First-principles data

Ti5O8 (Cmc21, no. 36) / r2SCAN+U / mean atomic volume: 12.0 Å3/atom
Pt3S2 (R-3m) / r2SCAN+rVV10 / mean atomic volume: 17.1 Å3/atom
TlAuS2 (P2/c, no. 13), ISPIN = 1 / r2SCAN / mean atomic volume: 26.8 Å3/atom
samarium(III) oxide (R-3c, no. 167) / r2SCANh / mean atomic volume: 15.8 Å3/atom [lab value: Sm2O3 (C2/m): volume = 14.97 Å³/atom (diffraction)]
InAl4As5 (P21) / r2SCAN+rVV10 / mean atomic volume: 23.6 Å3/atom
VRhGa2 (P4/mmm, no. 123) / r2SCAN / mean atomic volume: 14.0 Å3/atom
YSc(BO3)2 (C2, no. 5) / r2SCAN / mean atomic volume: 11.0 Å3/atom
Y2RuO7 (P4/mbm) / r2SCAN+rVV10 / mean atomic volume: 12.4 Å3/atom
ZnTiSb2O6 (R3, no. 146) / r2SCAN+rVV10 / mean atomic volume: 15.0 Å3/atom
PtSnO4 (P2/m, no. 10) / r2SCAN / mean atomic volume: 11.5 Å3/atom
famatinite Cu3SbS4 (I-42m, no. 121) / r2SCAN / mean atomic volume: 19.4 Å3/atom [lab value: volume = 19.49 Å³/atom (diffraction)]
YMn3O5 (R3m, no. 160) / r2SCAN / mean atomic volume: 12.8 Å3/atom
Mn2Ni2GeSi (Pmc21, no. 26) / r2SCAN / mean atomic volume: 12.6 Å3/atom
Co2Sb2Se5 (Pmn21) / r2SCAN+rVV10 / mean atomic volume: 21.2 Å3/atom
NiPd5P (P4/mmm, no. 123) / r2SCAN / mean atomic volume: 14.6 Å3/atom
BiRuO4 (Pbcn) / r2SCAN / mean atomic volume: 13.6 Å3/atom
MnZnSb2 (P21/c, no. 14) / r2SCAN+rVV10 / mean atomic volume: 23.9 Å3/atom
Mn2AlGe2 (Cm, no. 8) / r2SCAN / mean atomic volume: 15.2 Å3/atom
ZnGa2O2 (P21/c, no. 14) / r2SCAN / mean atomic volume: 14.4 Å3/atom
Ru2O5 (C2/c, no. 15) / r2SCAN+rVV10 / mean atomic volume: 10.4 Å3/atom
Mg2CoO4 (P4122, no. 91) / HSE06 / mean atomic volume: 9.9 Å3/atom
Pd7In5 (P2/m, no. 10) / r2SCAN / mean atomic volume: 17.0 Å3/atom
monoclinic GeP (C2/m) / r2SCAN / mean atomic volume: 22.8 Å3/atom [lab value: volume = 20.75 Å³/atom (90 K, diffraction)]
CaMnTiN3 (Cmcm, no. 63) / r2SCAN / mean atomic volume: 12.0 Å3/atom